DFT results

Within PBEsol, the (11-20) surface of Ga3P2As (P3m1) (7.9 Å film) is found to have an ionization potential of 5.26 eV.

Within PBEsol, a neutral palladium vacancy defect (Vac_Pd) in platinum palladium silicide (Pt3PdSi4) (Pm) (32-atom host supercell) is found to have an electronic DOS in a window of about ±0.4 eV centered on the Fermi energy of 0.259 states/eV per atom.

As substituting for N (next to 3 Hf and 3 Zr) in HfZrTiN3 (P3m1) (1 in 12) was studied in PBEsol, where its electronic DOS in a window of about ±0.4 eV centered on the Fermi energy equals 0.370 states/eV per atom.

Within SCAN, zinc-blende GaSb (F-43m) (remark: doubtful: it includes the strain energy of another functional's geometry) is found to have a heat of formation of -0.15 eV atom⁻¹. As measured, it has a formation enthalpy of -41.9 kJ/mol.